With r²SCAN, we obtain for Sc2N [I41/amd] a net magnetization of 0.18 T and a Fermi-level spin polarization of -6 %.
Calculations on Sc3Zr3MnTe2 [P-62m] with r²SCAN yield a net magnetization of 0.18 T and a Fermi-level spin polarization of 6 %.
Calculations on CdPa4O10 [I4/m] with r²SCAN yield a net magnetization of 0.12 T and a Fermi-level spin polarization of 99 %.
Calculations on V6PdSi [Pm-3] with r²SCAN yield a net magnetization of 0.27 T and a Fermi-level spin polarization of 34 %.
With r2SCAN+U, we obtain for VPO4 [Cc] a net magnetization of 0.39 T.
With r²SCAN, we obtain for VRhPt2 [Amm2] a net magnetization of 0.041 T and a Fermi-level spin polarization of 48 %.
Calculations on Sr2NiRh4As3 [P-4m2] with r²SCAN yield a net magnetization of 0.064 T and a Fermi-level spin polarization of 8 %.
Calculations on Cs2PuF6 [P-3m1] with r2SCAN+U yield a net magnetization of 0.25 T.
Calculations on Fe3CoPd4 [C2/m] with r²SCAN yield a net magnetization of 1.39 T and a Fermi-level spin polarization of -42 %.
In experiments on GdRu2Ge2 (I4/mmm), the saturation moment per atom is 1.4 μB (in a saturating field, 2 K, vibrating-sample magnetometry). With r²SCAN, we obtain for GdRu2Ge2 [I4/mmm] a net magnetization of 0.94 T and a Fermi-level spin polarization of -9 %.
With r2SCAN+rVV10, we obtain for C10H26Cl2N6NiO8 [P-1] a net magnetization of 0.049 T.
With r2SCAN+U+rVV10, we obtain for (NH4)2MnF6 [P6_3mc] a net magnetization of 0.26 T.
With r²SCAN, we obtain for Ni15PtAl4 [P4/mmm] a net magnetization of 0.33 T and a Fermi-level spin polarization of -65 %.
Calculations on ZnCrPuO6 [P-31c] with r2SCAN+U yield a net magnetization of 0.45 T.
With r²SCAN, we obtain for Ti6Co5Zn [Immm] a net magnetization of 0.30 T and a Fermi-level spin polarization of 60 %.
Calculations on La15Ni8O32 [Cm] with r2SCAN+U yield a net magnetization of 0.20 T and a Fermi-level spin polarization of 100 %.
With r²SCAN, we obtain for La7Pt2Ge2 [Imm2] a net magnetization of 0.11 T and a Fermi-level spin polarization of 8 %.
With r²SCAN, we obtain for ScCrNi4 [F-43m] a net magnetization of 0.87 T and a Fermi-level spin polarization of -40 %.
With r2SCAN+U, we obtain for MnBO3 [R-3] a net magnetization of 1.02 T.
Calculations on Fe2Co3Ga [P-3m1] with r²SCAN yield a net magnetization of 1.70 T and a Fermi-level spin polarization of 68 %.
Calculations on Ba2CrO4 [P2_1/c] with r2SCAN+U yield a net magnetization of 0.098 T.
Calculations on TiNi2Ru [P4/mmm] with r²SCAN yield a net magnetization of 0.29 T and a Fermi-level spin polarization of -30 %.
With r2SCAN+rVV10, we obtain for CuTa2F12 [P-1] a net magnetization of 0.059 T.
Calculations on Na2CeBiSe4 [P2/m] with r2SCAN+rVV10 yield a net magnetization of 0.054 T.